Simulation summary

Q: What does WC give for Y2S2Se (Immm, No. 71)?
A: The mean atomic volume is 26.8 Å³/atom.

Task: estimate the r2SCAN meta-GGA result for CdSc2O (R3m, No. 160).
Answer: mean atomic volume 16.7 Å³/atom

Task: estimate the optPBE-vdW result for TiWS2Te2 (P-6m2, No. 187) (uniaxial strain ε = +2% along [11-20]).
Answer: largest on-site spin moment 0.111 μB, strain energy 3.366 meV atom⁻¹ and uniaxial stress σ (positive in tension) 2.280 GPa

Experimentally, unstrained BN (hexagonal layered (h-BN), P63/mmc) has a highest zone-centre phonon of 1365 cm⁻¹ (powder, Raman spectroscopy).
Task: estimate the rVV10 result for BN (Fmm2) (+3.6% shear strain between [001] and [010]) (remark: without LO-TO splitting).
Answer: highest-frequency Γ mode without LO–TO splitting 1323 cm-1

When V2C (phase not stated) is measured, the density is 5.75 g/cm³ (X-ray).
Q: What does r2SCAN meta-GGA give for V2C (R-3m, No. 166)?
A: The ρ is 5.749 g/cc, the mean nearest-neighbour distance is 2.004 Å, the lattice parameter a is 2.920 Å, the unit cell dimension c is 13.37 Å and the mean bond length between the V site and its 3 nearest neighbours is 2.004 Å.

In the lab, YInO3 (P63cm) shows a band gap of 3.8 eV (powder, diffuse reflectance edge).
Q: What does HSE06 hybrid DFT give for YInO3 (P63/mmc, No. 194)?
A: The calculated band gap is 3.60 eV.

Q: What does SG4 give for Ca4PdZn (P4/mmm, No. 123)?
A: The mean atomic volume is 28.4 Å³/atom.

Q: What does PBE0-1/3 give for AuPSe4 (P-1, No. 2)?
A: The calculated band gap is 2.82 eV.

Q: What does r2SCAN meta-GGA give for Y3Sc3CuSi2 (P-62m)?
A: The near-Fermi-level density of states (DOS, window half-width ≈ 0.2 eV) is 1.356 states/eV per atom.

Task: estimate the HSE06 hybrid DFT result for SrAl2C2 (P-3m1, No. 164).
Answer: calculated direct gap Eg,dir 2.096 eV

Q: What does HSE06 hybrid DFT give for CoPdZn2N (P4/mmm, No. 123)?
A: The frequency of the lowest Γ-point optical mode (negative values denote imaginary frequencies) is 97.70 cm-1.

Q: What does r2SCAN meta-GGA give for Sc2TeSe (R-3m)?
A: The E_form is -1.57 eV/atom.

Experiment gives unstrained GeSe2O6 (P21/c) a band gap of 5.27 eV (powder, optical diffuse reflectance).
Q: What does r2SCAN meta-GGA give for GeSe2O6 (P21/c, No. 14) (under biaxial strain of -1% in the (100) plane)?
A: The calculated band gap is 4.78 eV.

Q: What does LDA (VWN) give for Ca3Sc2Os (P4/mmm, No. 123)?
A: The near-Fermi-level density of states (DOS, window half-width ≈ 0.2 eV) is 0.893 states/eV per atom.

Q: What does PET-OMat-S (machine-learned potential) give for Cs2LiAlCl6 (P-3m1, No. 164)?
A: The E_form is -2.01 eV/atom.

Task: estimate the r2SCAN meta-GGA result for ZrMo2O8 (Pmn21) (-2% uniaxial strain along [001]).
Answer: static dielectric constant 11.6

Task: estimate the DFT (PBEsol) result for Sn3Si5 (R3m).
Answer: near-Fermi-level density of states (DOS, window half-width ≈ 0.2 eV) 0.032 states/eV per atom

Q: What does PET-OMat-S (machine-learned potential) give for BaPtTe (I41md, No. 109)?
A: The B0 is 56 GPa.

Task: estimate the DFT (PBEsol) result for BeCdO2 (I-42d, No. 122).
Answer: frequency of the lowest Γ-point optical mode (negative values denote imaginary frequencies) 118.7 cm-1, mean κ_lat (T = 300 K) 8.944 W m-1 K-1, in-plane (⊥ c) lattice thermal conductivity at 300 K 9.315 W m-1 K-1, κL along the c axis at 300 K 8.201 W m-1 K-1 and isotopically pure lattice thermal conductivity κ_pure at 300 K, averaged over x, y and z 9.152 W m-1 K-1

In experiments on CO (P213) at ambient pressure, the highest zone-centre phonon is 2139 cm⁻¹ (Raman scattering).
Task: estimate the rVV10 result for alpha-CO (at a pressure of 1.5 GPa) (remark: without LO-TO splitting).
Answer: highest-frequency Γ mode without LO–TO splitting 2109 cm-1

Task: estimate the SOGGA result for GaScO3 (R3c, No. 161).
Answer: E_form -2.71 eV/atom

Q: What does r²SCAN+SOC give for RbGeH2 (C2, No. 5)?
A: The electron effective mass is 0.43 m_0.

Q: What does r2SCAN meta-GGA give for NbCo (P2/m, No. 10)?
A: The frequency of the lowest Γ-point optical mode (negative values denote imaginary frequencies) is 57.59 cm-1.

Task: estimate the r2SCAN meta-GGA result for ordered W0.5Mo0.5Pt (P4/mmm, No. 123).
Answer: near-Fermi-level density of states (DOS, window half-width ≈ 0.2 eV) 0.782 states/eV per atom, average Fermi velocity 4.346 10⁵ m/s, Drude plasma energy ħω_p averaged over directions 6.265 eV, Drude ħω_p (ab-plane component) 6.686 eV, bare c-axis plasma frequency ωp,c 5.324 eV and direction-averaged ρλ 7.935 10⁻¹⁶ Ω m²